Gd2Si2O7 (Pnma) / r2SCAN / highest phonon frequency 1060 cm-1 / highest longitudinal phonon frequency at gamma 1058 cm-1 / mean phonon frequency 437 cm-1 / Debye temperature of the mean phonon frequency 839 K / widest phonon gap 190 cm-1 / zero point energy 81.3 meV/atom
Ba3BP3O12 (Ibca) / r2SCAN / highest phonon frequency 1191 cm-1 / highest longitudinal phonon frequency at gamma 1191 cm-1 / mean phonon frequency 482 cm-1 / Debye temperature of the mean phonon frequency 925 K / widest phonon gap 168 cm-1 / zero point energy 89.7 meV/atom
CuAuF6 (R-3) / r2SCAN / highest phonon frequency 577 cm-1 / highest longitudinal phonon frequency at gamma 577 cm-1 / mean phonon frequency 260 cm-1 / Debye temperature of the mean phonon frequency 499 K / widest phonon gap 0 cm-1 / zero point energy 48.4 meV/atom
jadeite (AlNaSi2O6) / r2SCAN / highest phonon frequency 1185 cm-1 / highest longitudinal phonon frequency at gamma 1185 cm-1 / mean phonon frequency 505 cm-1 / Debye temperature of the mean phonon frequency 969 K / widest phonon gap 73 cm-1 / zero point energy 93.9 meV/atom [expt.: Debye temperature = 768 K (single crystal, from elastic constants, mean sound speed from measured single-crystal elastic constants)]